CsAu (Fm3̄m, #225) was studied in derived from our DFT code (HSE06), and from the study of doping limits (r²SCAN, against HSE06's band edges), where its Fermi energy range ΔEF between the two doping limits equals 0.93 eV.
Within r²SCAN, UPoO (P4/nmm, #129) (remark: the magnetic order is undecided) is found to have a net magnetic moment μ of 0.7 μB/atom.
Within r²SCAN, Ba₂PbHfO₆ (Fm3̄m, #225) is found to have a formation enthalpy of -2.8 eV per atom.
Within VASP (PBEsol with hybrid band edges), ZnTe, doped with 10^20.4 cm⁻³ Li, grown at 1000 °C with anion share 0.8 is found to have a decimal logarithm of the hole number density per cubic centimetre of 18.61, an acceptor ionisation energy of 0.0447 eV, a log10 of the solubility limit in cm⁻³ of 21.08 and a supersaturation of the dopant of -0.108 eV.
Within r²SCAN+rVV10, Ca2AsI (R-3m) is found to have a formation enthalpy of -1.7 eV per atom.
Within r²SCAN, RbLaTiO₄ (Pnma, #62) is found to have a volume of 16 Å^3/atom.
Within r²SCAN, CsPbZrF₇ (Cmcm, #63) is found to have a volume of 19 Å^3/atom.
an YAlF₆(101̄4) slab (R3̄, #148) was studied in r²SCAN+rVV10, where its surface energy per unit area equals 1.1 J/m².
Within r²SCAN+rVV10, SrB₄N₄Te (P2₁/m, #11) is found to have a volume of 15 Å^3/atom.
Co₃As (Pm3̄m, #221) (treated as non-magnetic) was studied in PBE, where its D_calc equals 9.41 g/cm³, its cohesive energy of the solid equals 4.52 eV per atom and its electronic density of states at the Fermi level N(EF) equals 0.79 per eV per atom.
Interstitial He in Ti3Nb2Ge3 (P63/mcm) was studied in LDA, where its E_bind (single He interstitial) equals -1.46 eV, its change in cell volume induced by one extra helium atom equals 2.8 Å3 and its total magnetic moment of the cell with one extra He atom relative to the pristine cell equals 0.00 μ_B.
As measured, YSi (Cmcm) has a formation enthalpy of -135 kJ/mol (298 K). Within PBEsol, CrB-type YSi is found to have a formation enthalpy of -0.9 eV per atom.
Within PBEsol, knock-on displacement of In in InAs at a strain of +0.7% is found to have a Frenkel pair formation energy of 3.53 eV.
Within LDA, LaNiGe₂Si (I4mm, #107) is found to have a formation enthalpy of -0.7 eV per atom.
LuInSe₂ (R3̄m, #166) (compare: mixture) was studied in BEEF-vdW, where its DFT formation energy E_form (BEEF-vdW) equals -1.281 eV per atom, its BEEF-vdW ensemble spread in E_form equals 0.092 eV per atom, its spread of ΔE = E − E(competing-phase mixture) equals 50 meV per atom and its ensemble fraction with E < E(competing-phase mixture) equals 65 %.
Pt/Rh(111) (ε = −2%, T = 250 °C, p = 10000 Pa) was studied in VASP (RPBE) (remark: counted from water less hydrogen), where its energy of adsorbed oxygen equals 2.11 eV.
Within r²SCAN+U ΔSCF, scaled to measurement, α-SrBr₂ is found to have an estimated lowest Eu²⁺ 4f→5d absorption energy of 3.04 eV.
the iridium overlayer separated from the (110) surface of GaP by 3 planes of ZnS was studied in our DFT code (PBE), where its ΦBn equals 1.40 eV, its ideal work of separation equals 1.00 J/m² and its index of interface behavior S equals 0.20.
In the lab, ScSi (CrB type, Cmcm) shows a density of 3.36 g/cm³. ScSi (I4₁/amd, #141) was studied in r²SCAN, where its D_calc equals 3.36 g/cm³, its signed distance to the hull of all other phases (positive above) equals 31 meV per atom, its cohesive energy of the solid equals 5.19 eV per atom and its electronic density of states at the Fermi level N(EF) equals 0.64 per eV per atom.
a CdI₂(112̄6) slab (R3̄m, #166) was studied in r²SCAN+rVV10, where its surface energy per unit area equals 0.3 J/m².
Experimentally, EuF3 (Pnma) has a volume of 12.74 Å³/atom (diffraction). Within r²SCAN, EuF₃ (P6₃/m, #176) is found to have a volume of 14 Å^3/atom.
a LaIrSn(112̄1) slab (P6̄2m, #189) was studied in learned potential, on a structure that it relaxed and DFT didn't, where its C adsorption energy from a machine-learned potential (geometry optimized with that potential, not DFT) equals 2.30 eV.
ThZnPN (P4/nmm, #129) was studied in r²SCAN, where its volume equals 18 Å^3/atom.
CrNiP (Pnma, #62) was studied in r²SCAN, where its volume equals 12 Å^3/atom.